## Y<sub>3</sub>RuZn<sub>2</sub> intermetallic in P4/mmm, tetragonal
r²SCAN+rVV10 results
density of states within about 0.2 eV of the Fermi level: 0.724 states/eV per atom

## LaAu2ZnGa2 in P-3m1
PBEsol results
remark: without LO-TO splitting
highest zone-center phonon: 191 cm⁻¹

## Hf2TaMo3 in P4mm
PBEsol results
remark: without LO-TO splitting
highest zone-center phonon: 262 cm⁻¹

## NaLaAuAs in F-43m
r2SCAN results
density: 7.476 g/cm³
mean distance to the nearest neighbour: 3.151 Å
lattice constant a: 7.277 Å
mean distance from the As site to its 8 nearest neighbours: 3.151 Å

## NaRa2O6Br in Fm-3m
PET-MAD-S 1.6+D3(BJ) (machine-learned potential) results
lowest optical phonon at the zone centre (negative if imaginary): 96.97 cm⁻¹

## NaLi<sub>5</sub>TePo<sub>2</sub> in Imm2, orthorhombic
PET-MAD-S 1.6 (machine-learned potential) results
formation energy: -1.0 eV per atom

## PtPdGeSi in Pmn2<sub>1</sub>, orthorhombic
HSE06 results
calculated band gap: 0.0 eV

## CsCl-type CoHf, at the lattice parameters of CoIn
r2SCAN results
remark: without LO-TO splitting
highest zone-center phonon: 202 cm⁻¹

## strontium lanthanum lead oxide SrLa<sub>2</sub>PbO<sub>6</sub> in R-3, rhombohedral
HSE06+BSE results
remark: doubtful
binding energy of the lowest direct exciton: 0.965 eV
energy of the lowest bright exciton: 3.854 eV
refractive index at 589 nm with excitons: 2.111

## calcium gold antimonide CaAuSb in P6<sub>3</sub>mc, hexagonal, uniaxial strain ∥ [1-100]: +1.2%
PBEsol results
calculated band gap: 0.0 eV

## cubic Ti<sub>2</sub>C
LAK results
volume: 14 Å³ per atom

## molybdenum vanadium carbide Mo<sub>2</sub>VC<sub>2</sub> in R-3m, rhombohedral
PBEsol results
resistivity times mean free path, ρλ (in the basal plane): 7.699 10⁻¹⁶ Ω m²
resistivity times mean free path, ρλ (along c): 15.07 10⁻¹⁶ Ω m²
Poisson's ratio (Hill average): 0.298
longitudinal speed of sound in a polycrystal: 7.704 km/s
transverse speed of sound in a polycrystal: 4.129 km/s
elastic Debye temperature: 620.7 K

## calcium tantalum niobium phosphide Ca<sub>4</sub>TaNbP<sub>6</sub> in C2, monoclinic
HSE06 results
remark: doubtful: it includes the strain energy of another functional's geometry
formation energy: -0.9 eV per atom

## RhKCs2H6 in Fm-3m, cubic
LDA results
calculated smallest direct gap: 2.712 eV

## barium palladium oxide BaPdO<sub>3</sub> in P6<sub>3</sub>/mmc, hexagonal
r²SCAN+rVV10 results
remark: doubtful
hole mass (harmonic mean over directions): 2.841 m_e

## tetragonal Ag<sub>2</sub>CdI<sub>4</sub> in I-42m, tetragonal, -1.2% (100) biaxial strain
HSE06 results
remark: without LO-TO splitting
highest zone-center phonon: 141 cm⁻¹

## MgScIrSn intermetallic in F-43m, cubic
TASK results
hole mass (harmonic mean over directions): 0.352 m_e

## Pt<sub>4</sub>Te<sub>3</sub>SSe<sub>4</sub> in Cm, monoclinic
r²SCAN+D3(BJ) results
density: 9.401 g/cm³
mean distance to the nearest neighbour: 2.533 Å
lattice constant a: 10.55 Å
lattice constant b: 7.641 Å
lattice constant c: 8.412 Å
β of the conventional cell: 128.1 °

## Y<sub>3</sub>ScHf<sub>4</sub>Ag<sub>4</sub> intermetallic in Cm, monoclinic
r²SCAN+SOC results
density of states within about 0.4 eV of the Fermi level: 0.787 states/eV per atom

## sodium magnesium cadmium arsenide Na<sub>2</sub>MgCdAs<sub>2</sub> in P-4m2, tetragonal
mBJ results
hole mass (harmonic mean over directions): 0.353 m_e

## HfWSi<sub>2</sub>C<sub>4</sub> in P3m1, trigonal
AM05 results
volume: 12 Å³ per atom

## rubidium oxide RbO in Immm, orthorhombic
PBEsol results
density: 3.885 g/cm³
mean distance to the nearest neighbour: 2.148 Å
lattice constant a: 4.166 Å
lattice constant b: 5.931 Å
lattice constant c: 7.021 Å
mean distance from the Rb site to its 6 nearest neighbours: 2.815 Å
measured: density 3.65 g/cm³ (orthorhombic), a = 4.201 Å (experimental cell quoted from Crystal Structures 1, on the paper's own axes)

## RbCrTeS in Cm, monoclinic
HSE06 results
density: 4.641 g/cm³
mean distance to the nearest neighbour: 2.744 Å
lattice constant a: 6.798 Å
lattice constant b: 11.75 Å
lattice constant c: 8.328 Å
β of the conventional cell: 106.5 °

## CaHf2Ir2 in I4/mmm, on the lattice of CaNb2Ir2
rSCAN results
calculated band gap: 0.0 eV

## strontium gallium aluminum silicide Sr<sub>2</sub>Ga<sub>3</sub>Al<sub>4</sub>Si in P-4m2, tetragonal
r2SCAN results
resistivity from phonons at 300 K (in the basal plane): 17.43 μΩ cm
resistivity from phonons at 300 K (along c): 163.6 μΩ cm
electron-phonon coupling constant λ: 0.451
electrons' mean free path at 300 K: 8.335 nm

## Cu2Ir in Cmcm
r²SCAN+SOC results
density of states within about 0.2 eV of the Fermi level: 0.796 states/eV per atom

## zirconium tantalum vanadium silicide ZrTaVSi<sub>6</sub> in P2, monoclinic
PET-OMAD-S (machine-learned potential) results
volume: 14 Å³ per atom

## Ti<sub>6</sub>BAs<sub>2</sub> in P-62m, hexagonal
MACE-MPA-0 (machine-learned potential) results
formation energy: -0.8 eV per atom

## CaGaAlTe4 in P4/nbm
PBEsol results
electron effective mass: 0.22 electron masses

## ZrIrAuZn in I-4m2
HSE06 results
volume: 16 Å³ per atom

## Ge<sub>5</sub>SSe<sub>3</sub>Te in R3m, rhombohedral
PBEsol results
lowest optical phonon at the zone centre (negative if imaginary): 44.51 cm⁻¹

## InGa3Te4I4 in P1
optPBE-vdW results
formation energy: -0.6 eV per atom